At the r2SCAN+D3(BJ) level, rhombohedral AlSiS (space group R-3m, No. 166) (1 GPa) (remark: without LO-TO splitting) shows a top zone-centre optical mode of 536 cm-1.

According to GGA-PBEsol, monoclinic TlAuI₂ (thallium gold iodide) (space group C2/m, No. 12) (remark: without LO-TO splitting) has a top zone-centre optical mode of 200 cm-1.

According to LDA, tetragonal Ag₂WTe₄ (silver tungsten telluride) (space group I-42m, No. 121) (remark: without LO-TO splitting) has a top zone-centre optical mode of 231 cm-1.

At the HISS level, trigonal K₃Ta₂BiO₉ (potassium tantalum bismuth oxide) (space group P-3m1, No. 164) ((0001) biaxial strain, ε = +0.75%) (remark: without LO-TO splitting) shows a top zone-centre optical mode of 917 cm-1.

At the PET-MAD-S 1.6 (machine-learned potential) level, orthorhombic Zn₃S₂Se (space group Imm2, No. 44) (remark: without LO-TO splitting) shows a top zone-centre optical mode of 317 cm-1.

At the r²SCAN level, orthorhombic Pt₂Pd₂In intermetallic (space group Immm, No. 71) (remark: without LO-TO splitting) shows a top zone-centre optical mode of 190 cm-1.

According to r²SCAN, tetragonal Mn₂OsAl₃ intermetallic (space group P4/mmm, No. 123) (remark: doubtful; without LO-TO splitting) has a top zone-centre optical mode of 410 cm-1.

According to GGA-PBEsol, rhombohedral MgSc₂O (magnesium scandium oxide) (space group R3m, No. 160) (remark: without LO-TO splitting) has a top zone-centre optical mode of 444 cm-1.

According to GGA-PBEsol, hexagonal RhAl₃ intermetallic (space group P6₃/mmc, No. 194) (remark: without LO-TO splitting) has a top zone-centre optical mode of 387 cm-1.

At the MACE-MPA-0 (machine-learned potential) level, orthorhombic HfTi₂O (hafnium titanium oxide) (space group Cmmm, No. 65) (remark: without LO-TO splitting) shows a top zone-centre optical mode of 393 cm-1.

At the r²SCAN level, cubic Pt₃InC (platinum indium carbide) (space group Pm-3m, No. 221) (remark: without LO-TO splitting) shows a top zone-centre optical mode of 341 cm-1.

According to GGA-PBEsol, rhombohedral BaCuZn₂ intermetallic (space group R3m, No. 160) (remark: without LO-TO splitting) has a top zone-centre optical mode of 206 cm-1.

According to MACE-MPA-0 (machine-learned potential), 1T-PdSe2 (space group P-3m1) (remark: without LO-TO splitting) has a top zone-centre optical mode of 192 cm-1. In experiments on PdSe2 (orthorhombic puckered pentagonal layered, Pbca), the highest zone-centre phonon is 271.5 cm⁻¹ (300 K, Raman).

According to GGA-PBEsol, rhombohedral ordered In₀.₈Ga₀.₂P₀.₄Sb₀.₆ (space group R3m, No. 160) ((0001) biaxial strain, ε = -1%) (remark: without LO-TO splitting) has a top zone-centre optical mode of 334 cm-1.

At the r²SCAN level, tetragonal CsRbCaCl₄ (cesium rubidium calcium chloride) (space group I4mm, No. 107) ((001) biaxial strain, ε = -1.2%) (remark: without LO-TO splitting) shows a top zone-centre optical mode of 315 cm-1.

At the HISS level, NiAs-type TiSe ((11-20) biaxial strain, ε = -1%) (remark: without LO-TO splitting) shows a top zone-centre optical mode of 302 cm-1.

According to r²SCAN, CuCdInS3 (space group Cm) (remark: without LO-TO splitting) has a top zone-centre optical mode of 330 cm-1.

At the HSE03 level, MgScTiCSn (space group Pmmm) (+2.25% uniaxial strain along [010], other dimensions held) (remark: without LO-TO splitting) shows a top zone-centre optical mode of 583 cm-1.

According to GGA-PBEsol, triclinic ZnCd₅S₄Te₂ (space group P1, No. 1) (remark: without LO-TO splitting) has a top zone-centre optical mode of 289 cm-1.

According to vdW-DF3-opt2, hexagonal YNi₃Cu₂ intermetallic (space group P6/mmm, No. 191) (remark: without LO-TO splitting) has a top zone-centre optical mode of 316 cm-1.

According to SOGGA, cubic Mg₇Ga intermetallic (space group Fm-3m, No. 225) (remark: without LO-TO splitting) has a top zone-centre optical mode of 284 cm-1.

According to r²SCAN, trigonal ordered In₀.₂₅Al₀.₇₅N (space group P3m1, No. 156) (4 GPa) (remark: without LO-TO splitting) has a top zone-centre optical mode of 855 cm-1.

At the MACE-MPA-0 (machine-learned potential) level, tetragonal Ti₂ZrZn intermetallic (space group P4mm, No. 99) (remark: without LO-TO splitting) shows a top zone-centre optical mode of 225 cm-1.

According to r²SCAN, tetragonal Ti₂Co₃Al intermetallic (space group P4/mmm, No. 123) (remark: without LO-TO splitting) has a top zone-centre optical mode of 372 cm-1.